formula	symmetry	functional	remark	result	expt.
Pr6CoBr10	P-1	hybrid DFT (HSE06)	4f moments left out	max. abs. magnetic moment per Co atom (within atomic spheres) 1.58 μ_B; max. abs. magnetic moment per Pr atom (within atomic spheres) 0.13 μ_B	-
orthorhombic V3O5F	Amm2	hybrid DFT (HSE06)	-	max. abs. magnetic moment per V atom (within atomic spheres) 1.53 μ_B	-
triclinic PdGaF6	P-1	hybrid DFT (HSE06)	-	max. abs. magnetic moment per Pd atom (within atomic spheres) 0.65 μ_B	-
BaCaCuS3	C2/m	hybrid DFT (HSE06)	-	max. abs. magnetic moment per Cu atom (within atomic spheres) 0.42 μ_B; max. abs. magnetic moment per S atom (within atomic spheres) 0.16 μ_B	-
cubic BaSrHfNbO6	F-43m	hybrid DFT (HSE06)	-	max. abs. magnetic moment per Nb atom (within atomic spheres) 0.41 μ_B	-
orthorhombic Ba2CaCu4O8	Cmmm	hybrid DFT (HSE06)	-	max. abs. magnetic moment per Cu atom (within atomic spheres) 0.56 μ_B	-
α-calcium chromite	-	hybrid DFT (HSE06)	-	max. abs. magnetic moment per Cr atom (within atomic spheres) 2.45 μ_B	CaCr2O4 (Pnma): ordered moment 2.88 μB (for Cr, 1.5 K, neutron powder diffraction)
rhombohedral NaLi2CeBr6	R3	hybrid DFT (HSE06)	-	max. abs. magnetic moment per Ce atom (within atomic spheres) 0.99 μ_B	-
monoclinic Cu2Mn3O8	C2/m	hybrid DFT (HSE06)	-	max. abs. magnetic moment per Mn atom (within atomic spheres) 2.62 μ_B; max. abs. magnetic moment per Cu atom (within atomic spheres) 0.77 μ_B	-
monoclinic Li2Cu3(SeO3)2(SeO4)2	C2/c	hybrid DFT (HSE06)	-	max. abs. magnetic moment per Cu atom (within atomic spheres) 0.76 μ_B	-
monoclinic Tl2MnI2Br4	C2/m	hybrid DFT (HSE06)	-	max. abs. magnetic moment per Mn atom (within atomic spheres) 3.85 μ_B; max. abs. magnetic moment per I atom (within atomic spheres) 0.26 μ_B	-
triclinic Co7(HPO4)4(PO4)2	P-1	hybrid DFT (HSE06)	-	max. abs. magnetic moment per Co atom (within atomic spheres) 2.66 μ_B	-
triclinic Cr4O7	P-1	hybrid DFT (HSE06)	-	max. abs. magnetic moment per Cr atom (within atomic spheres) 2.29 μ_B; max. abs. magnetic moment per O atom (within atomic spheres) 0.26 μ_B	-
monoclinic Cs2PuV3F12	C2/m	hybrid DFT (HSE06)	-	max. abs. magnetic moment per Pu atom (within atomic spheres) 4.40 μ_B; max. abs. magnetic moment per V atom (within atomic spheres) 2.26 μ_B	-
rhombohedral CsLi2CeBr6	R-3	hybrid DFT (HSE06)	-	max. abs. magnetic moment per Ce atom (within atomic spheres) 0.99 μ_B	-
Ca6Co3ScO12	C2	hybrid DFT (HSE06)	-	max. abs. magnetic moment per Co atom (within atomic spheres) 3.03 μ_B; max. abs. magnetic moment per O atom (within atomic spheres) 0.14 μ_B	-